CuNb13O33 (C2/m): theory against experiment

Volume: measured: 14.04 Å³/atom (294 K, diffraction) | calculated: DFT-PBEsol 14.12 Å³/atom; PET-MAD-S 1.6 (machine-learned potential) 14.19 Å³/atom; DFT (r2SCAN) 14.21 Å³/atom; hybrid DFT (HSE06) 14.06 Å³/atom